Calculated properties

Compound	Space group	System	Method	Lattice thermal conductivity [W/(m K)]	Isotopically pure lattice thermal conductivity [W/(m K)]	Lattice thermal conductivity in 100 nm grains [W/(m K)]	Lattice thermal diffusivity [mm²/s]	Isochoric heat capacity [MJ/(m³ K)]	Heat capacity weighted anharmonic linewidth percent of frequency	observed
ZnCdTe2	Cm, #8	at 300 K	r2SCAN+rVV10	4.1	4.2	2.3	3.2	1.29	1.6	Cd0.5Zn0.5Te (alloy, F-43m): thermal conductivity = 2.473 W/(m K) (295 K, photopyroelectric diffusivity and effusivity)